Calculated properties

cristobalite-type BAsO4 was studied in PBEsol (remark: without LO-TO splitting), where its highest zone-center phonon equals 941 cm-1. Within LDA+SOC, 2H-WTe2 in P63/mmc (remark: without LO-TO splitting) is found to have a highest zone-center phonon of 247 cm-1. B2 HfCo was studied in PBE (remark: without LO-TO splitting), where its highest zone-center phonon equals 170 cm-1. 2H-GaAs (+3.6% strain applied along the [0001] axis) was studied in MACE-MPA-0 (machine-learned potential) (remark: without LO-TO splitting), where its highest zone-center phonon equals 241 cm-1. In experiments on GaAs (P63mc), the highest zone-centre phonon is 267 cm⁻¹ (nanostructure, Raman scattering at room temperature). R8 Si in R-3 (-1% biaxial strain in the (0001) plane) was studied in PBE (remark: without LO-TO splitting), where its highest zone-center phonon equals 482 cm-1. In experiments on unstrained Si (diamond cubic, Fd-3m), the highest zone-centre phonon is 520.4 cm⁻¹ (Raman spectroscopy). Within PBE, omega-Ti (remark: without LO-TO splitting) is found to have a highest zone-center phonon of 215 cm-1. HfWTi2O8 in Cm was studied in MACE-MPA-0 (machine-learned potential) (remark: without LO-TO splitting), where its highest zone-center phonon equals 787 cm-1. Within GFN1-xTB (tight binding), ordered Ga0.2Al0.8As in Cm (remark: without LO-TO splitting) is found to have a highest zone-center phonon of 351 cm-1.